Ti4Ir3 in P-1 was studied in PBEsol, where its cell volume per atom equals 14.6 Å³/atom.
Within r2SCAN, Cs2NbBr2I4 in C2/m is found to have a cell volume per atom of 41.7 Å³/atom.
Within HSE06, ordered Al0.25Ga0.75P0.25As0.5Sb0.25 in P1 is found to have a cell volume per atom of 23.6 Å³/atom.
SrAg2Te2 in C2/c was studied in PBEsol, where its cell volume per atom equals 30.0 Å³/atom.
Within r2SCAN, Ca2CdSb2 in Pnma is found to have a cell volume per atom of 30.0 Å³/atom. Measurements on it find a volume of 29.25 Å³/atom (120 K, diffraction).
Within PBEsol, Hf3Zr2N4 in C2/m is found to have a cell volume per atom of 12.9 Å³/atom.
Within PBEsol, SrPd2In in P63/mmc is found to have a cell volume per atom of 23.0 Å³/atom.
Within HSE12s, Al2InGa3As2Sb4 in C2 is found to have a cell volume per atom of 22.3 Å³/atom.
ZrSeH2 in R3m was studied in HSE06, where its cell volume per atom equals 12.2 Å³/atom.
AgZn2AlSe4 in Fmm2 was studied in PET-MAD-S 1.6 (machine-learned potential), where its cell volume per atom equals 23.6 Å³/atom.
Within r2SCAN, GaAlBAs3 in Imm2 is found to have a cell volume per atom of 19.6 Å³/atom.
ordered Zr0.5Ti2.5GaC in Amm2 was studied in r2SCAN+D3(BJ)-ATM, where its cell volume per atom equals 14.5 Å³/atom.